scheelite SrWO4 was studied in HSEsol, where its theoretical minimum direct energy gap equals 6.15 eV.
wurtzite-stannite Cu2MgSiS4 was studied in HSEsol, where its theoretical minimum direct energy gap equals 3.08 eV. Measurements on it find a band gap of 3.2 eV (orthorhombic).
Within revTPSS, NaCl-type CsH is found to have a theoretical minimum direct energy gap of 2.85 eV. Measurements on it find a band gap of 4.4 eV (at zero pressure).
Within G0W0 from r2SCAN, pyrochlore Sn2Ta2O7 (at the r2SCAN geometry) is found to have a theoretical minimum direct energy gap of 2.83 eV.
MoSi2-type OsAl2 was studied in HSE06, corrected for spin-orbit coupling, where its theoretical minimum direct energy gap equals 2.07 eV.
Within r2SCANh, triclinic CuWO4 is found to have a theoretical minimum direct energy gap of 2.80 eV.
Within AM05, O21 Pb4 Se6 V2 (space group Fdd2) is found to have a theoretical minimum direct energy gap of 2.39 eV.
cubic spinel ZnGa2O4 (at the r2SCAN geometry) was studied in G0W0 from HSE06, where its theoretical minimum direct energy gap equals 5.66 eV.
Cr2 O12 S3 (space group R-3) was studied in hybrid DFT (HSE06), where its theoretical minimum direct energy gap equals 4.85 eV.
Ruddlesden–Popper Sr3Ti2O7 (space group I4/mmm) was studied in rVV10, where its theoretical minimum direct energy gap equals 2.18 eV.
Within PBE0, Ge1 In2 Na2 S6 (space group Cc) (geometry optimized at the r²SCAN+rVV10 level) is found to have a theoretical minimum direct energy gap of 4.08 eV. Experimentally, Ge1 In2 Na2 S6 (Cc) has a band gap of 3.17 eV (powder, 298 K, UV-vis diffuse reflectance).
LiZnP (space group F-43m) (on the r2SCAN structure) was studied in hybrid DFT (HSE06), where its theoretical minimum direct energy gap equals 2.59 eV.